When double perovskite Dy₂CoTiO₆ is calculated with r2SCAN, the current spin polarization P (maximized over direction) is 0.0 %, the largest altermagnetic band splitting is 0.00 eV, the average altermagnetic spin splitting is 0.000 eV and the energy of the lowest non-altermagnetic order relative to the lowest altermagnetic order is -7.3 meV per magnetic atom.
We ran r2SCAN on monoclinic Cd₂P₂O₇ (space group C2/m) and found that its formation energy is -2.12 eV/atom.
When trigonal KNi₃P₂ (space group P-3m1) is calculated with r2SCAN, the magnetic moment per atom is 0.00 μ_B/atom.
When monoclinic K₂Co(CO₃)₂ (space group C2/m) is calculated with PBEsol, the formation energy is -1.50 eV/atom.
We ran PBE on Ta5W2Os2 (space group C2/m) and found that its calculated band gap Eg is 0.00 eV.
We ran r2SCAN on monoclinic Ra₂SrMoO₆ (space group P2₁) and found that its magnetic moment per atom is 0.00 μ_B/atom.
We ran HSE06 on Ba2PtTiO5 (space group Pmm2) and found that its calculated smallest direct band-gap energy Eg,dir is 2.49 eV and its D_calc is 7.76 g cm⁻³.
When tetragonal Cs₂Cu₂ZrTe₄ (space group P4₂/mcm) (without spin polarization) is calculated with PBE, the calculated smallest direct band-gap energy Eg,dir is 1.65 eV.
When monoclinic Mg(OH)₂·H₂O (space group Cm) is calculated with vdW-DF-cx, the mean atomic volume is 8.0 Å^3/atom.
When tetragonal MgZnBe₂Se₄ (space group I-4) is calculated with DD-r2SCANH with spin-orbit coupling, the calculated band gap Eg is 4.06 eV.
When Zr2B (space group P63/mmc) is calculated with r2SCAN, the mean atomic volume is 17.0 Å^3/atom.
When orthorhombic RaBaFe₂O₅ (space group Immm) is calculated with r2SCAN, the formation energy is -2.21 eV/atom.
When tetragonal Zr₄Sb₂H (space group I4mm) is calculated with r2SCAN, the mean atomic volume is 19.6 Å^3/atom.
When cubic Nb (space group Im-3m) is calculated with r2SCAN, the compression modulus is 176 GPa. As measured, it has a bulk modulus of 170 GPa (bcc).
We ran PBE0 on BaPb2F6 (space group Pnma) and found that its calculated smallest direct band-gap energy Eg,dir is 6.69 eV, its calculated band gap with SOC is 6.07 eV, its D_calc is 7.19 g cm⁻³ and its formation energy with respect to competing phases is 29 meV/atom.
When hexagonal NaSrRe₃O₁₂ (space group P6₃/m) is calculated with HSE06, the formation energy is -1.95 eV/atom.
We ran r2SCAN on monoclinic Fe₂O₂F (space group C2/c) and found that its largest site-resolved magnetic moment is 3.52 Bohr magnetons, its magnetisation μ0M is 0.00 T and its energy advantage of parallel spin alignment over the best alternative arrangement is -170 meV per magnetic atom.
When elpasolite Cs2NaYBr6 (space group Fm-3m) is calculated with r2SCAN+rVV10, the magnetic moment per atom is 0.00 μ_B/atom.
When orthorhombic BaAlH₅ (space group Pna2₁) is calculated with r2SCAN, the magnetic moment per atom is 0.00 μ_B/atom.
When trigonal Ga₂Al₂Te₃Se (space group P3m1) is calculated with HSE06, the calculated band gap Eg is 1.45 eV.
When monoclinic FrTi₂F₆ (space group C2/c) is calculated with r2SCAN+U, the magnetic moment per atom is 0.33 μ_B/atom.
We ran r2SCAN+rVV10 on KCuF4 (space group Pnma) and found that its D_calc is 3.55 g cm⁻³, its formation energy with respect to competing phases is -16 meV/atom and its cohesion energy is 3.67 eV/atom.
When Eu2PBr2 (space group P-3m1) is calculated with the Hubbard-I limit (on PBEsol, with multiplets scaled to measurement), the f-ion valence in the Hubbard-I approximation is 2.5 and the valence-band-to-f charge-transfer energy in the Hubbard-I approximation is 0.6 eV.
We ran PBE on LuHfBO5 (space group C2/c) and found that its magnetic moment per atom is 0.00 μ_B/atom.